{"formula": "rhombohedral BaRhAs2", "sg": "No. 166", "xc": "GGA-PBEsol", "remark": "without LO-TO splitting", "maximum zone-center phonon frequency (no LO-TO splitting) [cm-1]": 210}
{"formula": "trigonal CaScLi2Ga2", "sg": "No. 164", "case": "biaxial ε∥ = +1.5%, (0001) plane", "xc": "r²SCAN", "remark": "without LO-TO splitting", "maximum zone-center phonon frequency (no LO-TO splitting) [cm-1]": 388}
{"formula": "tetragonal Ta4NiCo", "sg": "No. 97", "case": "+0.5% axial strain in the [001] direction", "xc": "SevenNet-l3i5 (machine-learned potential)", "remark": "without LO-TO splitting", "maximum zone-center phonon frequency (no LO-TO splitting) [cm-1]": 271}
{"formula": "L12 NbRu3", "case": "biaxial ε∥ = -0.8%, (111) plane", "xc": "HSE", "remark": "without LO-TO splitting", "maximum zone-center phonon frequency (no LO-TO splitting) [cm-1]": 214}
{"formula": "trigonal MgHg2STe2", "sg": "No. 156", "xc": "GGA-PBEsol", "remark": "without LO-TO splitting", "maximum zone-center phonon frequency (no LO-TO splitting) [cm-1]": 246}
{"formula": "BP", "sg": "P42/mnm", "experiment": "BP (zinc blende, F-43m): highest zone-centre phonon 794 cm⁻¹ (300 K, Raman scattering)", "xc": "GFN1-xTB (tight binding)", "remark": "without LO-TO splitting", "maximum zone-center phonon frequency (no LO-TO splitting) [cm-1]": 819}
{"formula": "SrZrO2Te", "sg": "P4mm", "xc": "PET-OMAD-S (machine-learned potential)", "remark": "without LO-TO splitting", "maximum zone-center phonon frequency (no LO-TO splitting) [cm-1]": 445}
{"formula": "rhombohedral LiTaN2", "sg": "No. 166", "xc": "SevenNet-0 (machine-learned potential)", "remark": "without LO-TO splitting", "maximum zone-center phonon frequency (no LO-TO splitting) [cm-1]": 594}
{"formula": "tetragonal CdTe (cadmium telluride)", "sg": "No. 136", "experiment": "CdTe (F-43m): highest zone-centre phonon 141 cm⁻¹ (Raman scattering)", "xc": "r²SCAN", "remark": "without LO-TO splitting", "maximum zone-center phonon frequency (no LO-TO splitting) [cm-1]": 154}
{"formula": "rhombohedral In2S3 (indium(III) sulfide)", "sg": "No. 167", "experiment": "In2S3 (beta, I41/amd): highest zone-centre phonon 368 cm⁻¹ (300 K, Raman)", "xc": "PBEsol+D3", "remark": "without LO-TO splitting", "maximum zone-center phonon frequency (no LO-TO splitting) [cm-1]": 350}
{"formula": "CsRbHOCl", "sg": "P1", "case": "+1.5% biaxial strain in the (001) plane, other dimensions held", "xc": "MACE-MPA-0 (machine-learned potential)", "remark": "without LO-TO splitting", "maximum zone-center phonon frequency (no LO-TO splitting) [cm-1]": 3690}
{"formula": "monoclinic BaCaPd", "sg": "No. 11", "xc": "HSE", "remark": "without LO-TO splitting", "maximum zone-center phonon frequency (no LO-TO splitting) [cm-1]": 172}
{"formula": "cubic CeAg2Cd", "sg": "No. 225", "case": "with the lattice vectors of CeAg2In", "xc": "r²SCAN", "remark": "doubtful; without LO-TO splitting", "maximum zone-center phonon frequency (no LO-TO splitting) [cm-1]": 136}
{"formula": "hexagonal Mg2PtZn", "sg": "No. 194", "xc": "HSE", "remark": "without LO-TO splitting", "maximum zone-center phonon frequency (no LO-TO splitting) [cm-1]": 317}
{"formula": "orthorhombic BaY2O4 (barium yttrium oxide)", "sg": "No. 63", "xc": "GGA-PBEsol", "remark": "without LO-TO splitting", "maximum zone-center phonon frequency (no LO-TO splitting) [cm-1]": 576}
{"formula": "tetragonal ordered Ge0.5Si2Sn0.5C2", "sg": "No. 82", "case": "+0.75% axial strain in the [001] direction", "xc": "GGA-PBEsol", "remark": "without LO-TO splitting", "maximum zone-center phonon frequency (no LO-TO splitting) [cm-1]": 758}
{"formula": "tetragonal BaPdGe3", "sg": "No. 107", "case": "under an applied pressure of 1 GPa", "xc": "r²SCAN", "remark": "without LO-TO splitting", "maximum zone-center phonon frequency (no LO-TO splitting) [cm-1]": 206}
{"formula": "CoTe5", "sg": "P2/m", "case": "at 3 GPa", "xc": "PET-OMat-S (machine-learned potential)", "remark": "without LO-TO splitting", "maximum zone-center phonon frequency (no LO-TO splitting) [cm-1]": 223}
{"formula": "tetragonal NaLaVO4", "sg": "No. 129", "case": "-1.5% axial strain in the [001] direction", "xc": "SevenNet-0 (machine-learned potential)", "remark": "not the ground state; without LO-TO splitting", "maximum zone-center phonon frequency (no LO-TO splitting) [cm-1]": 881}
{"formula": "orthorhombic NaBiHf2O6", "sg": "No. 44", "xc": "HISS+SOC", "remark": "without LO-TO splitting", "maximum zone-center phonon frequency (no LO-TO splitting) [cm-1]": 828}
{"formula": "rutile germania", "case": "biaxial ε∥ = -1.5%, (110) plane", "experiment": "unstrained GeO2 (rutile-type, P42/mnm): highest zone-centre phonon 873 cm⁻¹ (300 K, micro-Raman spectroscopy)", "xc": "r²SCAN", "remark": "without LO-TO splitting", "maximum zone-center phonon frequency (no LO-TO splitting) [cm-1]": 890}
{"formula": "orthorhombic Ti4Mo3Pt", "sg": "No. 47", "xc": "GGA-PBEsol", "remark": "without LO-TO splitting", "maximum zone-center phonon frequency (no LO-TO splitting) [cm-1]": 276}
{"formula": "MoNi2Al", "sg": "P4/mmm", "case": "+4.5% shear strain between [110] and [001]", "xc": "PET-OMat-S (machine-learned potential)", "remark": "without LO-TO splitting", "maximum zone-center phonon frequency (no LO-TO splitting) [cm-1]": 336}
{"formula": "hexagonal NaBeAs", "sg": "No. 194", "xc": "GGA-PBEsol", "remark": "without LO-TO splitting", "maximum zone-center phonon frequency (no LO-TO splitting) [cm-1]": 584}